Computed values

At the r²SCAN level, Sr₄CaSi₂Sb (I4/mcm) (remark: the magnetic order is undecided) shows a max. atomic moment of 0.05 Bohr magnetons, a volume magnetization μ_0M of 0.04 T and an absolute DOS spin polarization at E_F of 37 %.
At the HSE level, Sr₃Sn₂Se₅ (C2) shows a calculated bandgap of 1.89 eV.
According to r²SCAN, Li₂AgCdC₈ (P6̄m2) has a calculated bandgap of 0.00 eV.
According to r²SCAN, Li₁₂Cu₅MgAl₁₅Se₇S₂₅ (P1) has a formation energy from the elements of -1.26 eV atom⁻¹.
At the r²SCAN level, SrRhAl4 (P4/nbm) shows a volume of 22.7 Å3/atom.
At the rev-vdW-DF2 level, orthorhombic germanium monosulfide (Pnma) shows a volume of 20.9 Å3/atom. When it is measured, the volume is 20.54 Å³/atom (diffraction).
At the r2SCAN+rVV10 level, YSn₂O₃Cl (P4/nmm) shows a shear modulus of 35 GPa and a modulus of elasticity of 86 GPa.
According to r2SCAN+rVV10, W₂TeSe₃ (R3m) has a shear modulus of 33 GPa and a modulus of elasticity of 79 GPa.
According to r2SCAN+D4, LiSb₅Te₂ (R3̄m) has a volume of 28.5 Å3/atom.
At the r²SCAN level, pyrochlore dysprosium titanate shows a formation energy from the elements of -3.67 eV atom⁻¹.
According to r2SCAN+rVV10, BaHgO₂ (P6₃/mcm) has a magnetic moment per atom of 0.00 μB/atom.
According to r²SCAN, Ag₃TaF₈ (I422) has a formation energy from the elements of -2.36 eV atom⁻¹.
At the r2SCAN+rVV10 level, cubic BTO (Pm3̄m) shows a volume of 12.6 Å3/atom. Measurements on BaTiO3 (Pm-3m) find a volume of 12.87 Å³/atom (diffraction).
At the r²SCAN level, the (100) surface of Fe22GaB6 (Fm-3m) shows an E_vac − E_F of 4.35 eV.
According to r²SCAN, Li7AlNb2O10 (P2/c) has a shear modulus of 59 GPa and a modulus of elasticity of 149 GPa.
According to r2SCANh, La4Ti3O12 (P21/c) has a calculated bandgap of 4.19 eV. Measurements on La4Ti3O12 (R-3) find a band gap of 3.9 eV (powder, diffuse reflectance).
According to r2SCAN+rVV10, the (011̄2) Ba₃In₂Te₄ surface (P3̄m1) has a specific surface energy of 0.37 J m⁻².
At the r²SCAN level, the (110) CaCdSi₂P₄ surface (Pc) (remark: may be polar) shows a specific surface energy of 0.70 J m⁻².
At the r²SCAN level, the (01-12) surface of ZrTiN2 (R-3m) shows an E_vac − E_F of 3.65 eV.
According to r²SCAN, the (0001) Ca₂BeZn₃P₄ surface (P3̄m1) has a specific surface energy of 0.57 J m⁻².
At the the study of a defect (r2SCAN, against HSE06's band edges) level, interstitial copper (Cuᵢ) in scheelite-type hafnium silicate shows a defect formation energy (DFE) with E_F at the center of the band gap, under defect-favoring growth conditions of 4.89 eV and a midgap interstitial formation energy E_form relative to the elemental phase of 4.89 eV.
According to r²SCAN, HfHg (P2₁/m) has an energy above the convex hull of competing phases of 34 meV per atom and a Fermi-level density of states of 0.64 per eV per atom.
According to r²SCAN, ScTiFe₄ (F4̄3m) has a shear modulus of 82 GPa and a modulus of elasticity of 204 GPa.
According to r2SCAN+U, Ca₁₆NdCu₃₁O₆₄ (P1̄) has a volumetric mass density of 5.05 g/cm^3 and an energy above the convex hull of competing phases of 23 meV per atom.
According to r²SCAN, Ti2FeSi2 (C2/m) has a max. atomic moment of 1.06 Bohr magnetons, a volume magnetization μ_0M of 0.00 T, an absolute DOS spin polarization at E_F of 0.00 % and an energy change from FM to the most stable non-FM ordering of -19 meV per magnetic atom.
According to r²SCAN, interstitial He in KZr2NiIr3PdAl2SbAs (R3m) has a change in total magnetization of the cell upon insertion of one He atom of 0.00 Bohr magnetons.
According to r²SCAN, Sc₃V₂Si₃ (P6₃/mcm) has an incompressibility of 101 GPa.
According to r²SCAN, AgCr₂F₇ (Pnma) has an incompressibility of 50 GPa.
According to r²SCAN, Sc₂ZrTaReOs₃ (Pmm2) has a formation energy from the elements of -0.46 eV atom⁻¹.
According to HSE, tellurium trioxide (Pnma) has a magnetic moment per atom of 0.00 μB/atom.
At the r²SCAN level, YPd₅In (Cmmm) shows a formation energy from the elements of -0.72 eV atom⁻¹.
At the r²SCAN level, YNi₄Ge (Cmmm) shows a formation energy from the elements of -0.48 eV atom⁻¹.